DFT results

Crystal & Space group & System & Theory & Remark & Maximum zone-center phonon frequency (no LO-TO splitting) [cm^-1] & measured \\
\hline
MnIrCoGe & F-43m & at 12 GPa & r2SCAN & without LO-TO splitting & 281 & - \\
Ru$_2$CuAl & I4/mmm & on the lattice of Pt2CuAl & PET-OMat-S (machine-learned potential) & without LO-TO splitting & 294 & - \\
Pt$_5$Au & P4/mmm & - & PBEsol & without LO-TO splitting & 190 & - \\
phosphorus pentafluoride & P6$_3$/mmc & at 0.5 GPa & vdW-DF2 & without LO-TO splitting & 894 & - \\
TiCrRu5Ir & Amm2 & - & PET-OMat-S (machine-learned potential) & without LO-TO splitting & 226 & - \\
zinc orthotitanate & P-3m1 & - & r2SCAN & without LO-TO splitting & 758 & Zn2TiO4 (alloy, Fd-3m): highest zone-centre phonon = 721 cm⁻¹ (295 K, polarized Raman) \\
magnesium selenate & I-4 & - & PBEsol & without LO-TO splitting & 881 & - \\
MgTlP & P4/nmm & - & PET-OMAD-S (machine-learned potential) & without LO-TO splitting & 301 & - \\
BaPdZn$_2$In & Imm2 & at 2 GPa & PBEsol & without LO-TO splitting & 193 & - \\
HfPdIn & Cmcm & - & PBEsol & without LO-TO splitting & 168 & - \\
SiGe$_4$C & P3m1 & at 3 GPa & r2SCAN & without LO-TO splitting & 662 & - \\
Nb$_3$CrC$_4$ & Pm-3m & +1% biaxial strain in the (001) plane & r2SCAN & without LO-TO splitting & 614 & - \\
ordered Hf$_{0.5}$Zr$_{0.5}$SSe & Cm & - & HSE06+D3 & without LO-TO splitting & 316 & - \\
BaPbF$_4$ & P4/mmm & - & PET-MAD-S 1.6 (machine-learned potential) & without LO-TO splitting & 318 & - \\
Rb3CuI2 & Immm & - & LDA & without LO-TO splitting & 98 & - \\
BaHfSe3 & R-3c & - & PBEsol & without LO-TO splitting & 261 & - \\
ordered CdSe$_{0.4}$Te$_{0.6}$ & R3m & - & MACE-MPA-0+D3(BJ) (machine-learned potential) & without LO-TO splitting & 184 & - \\
dinickel boride & I4/mcm & +2.4% uniaxial strain along [001] & HISS & without LO-TO splitting & 458 & - \\
Be$_2$Hg$_2$ZnS$_5$ & I-4m2 & -2.4% uniaxial strain along [110] & r2SCAN & without LO-TO splitting & 577 & - \\
Cd$_2$HgS$_2$Te & Imm2 & - & PBEsol & without LO-TO splitting & 274 & - \\
NbW$_2$Pd$_3$ & P4/mmm & - & PET-OMat-S (machine-learned potential) & without LO-TO splitting & 214 & - \\
LaCuAs$_2$ & R-3m & - & PET-MAD-S 1.6 (machine-learned potential) & without LO-TO splitting & 132 & - \\
B19 WIr & Pmma & - & SevenNet-0 (machine-learned potential) & without LO-TO splitting & 156 & - \\
ordered In$_{0.25}$Ga$_{0.75}$P$_{0.5}$As$_{0.5}$ & P3m1 & at 4 GPa & PBEsol & without LO-TO splitting & 385 & - \\